DFT results

Ge₂Bi₂Te₅ [Cm, no. 8], +0.75% uniaxial strain along [100] | r2SCAN | volume: 33.6 Å³/atom
Ba3HfTi2O9 [Pmm2] | MACE-MPA-0 (machine-learned potential) | volume: 13.9 Å³/atom
CuZr [Cmcm, no. 63] | PET-MAD-S 1.6 (machine-learned potential) | volume: 17.5 Å³/atom
ScGaN₂ [P4/mmm, no. 123], +0.5% biaxial strain in the (100) plane | PBE | volume: 10.9 Å³/atom
SnSi4C3Ge2 [R3m] | GFN1-xTB (tight binding) | volume: 15.5 Å³/atom
lanthanum copper oxysulfide [P4/nmm, no. 129], -2% biaxial strain in the (001) plane | PET-OMAD-S (machine-learned potential) | volume: 16.0 Å³/atom; vs experiment: unstrained LaCuOS (P4/nmm): volume 17.00 Å³/atom (diffraction)
Sn₂Ge₅Si [P3m1, no. 156] | PBEsol | volume: 25.3 Å³/atom
cubic lead(II) titanate | revTPSS | volume: 12.3 Å³/atom; vs experiment: PbTiO3 (P4mm): volume 12.67 Å³/atom (158 K, diffraction)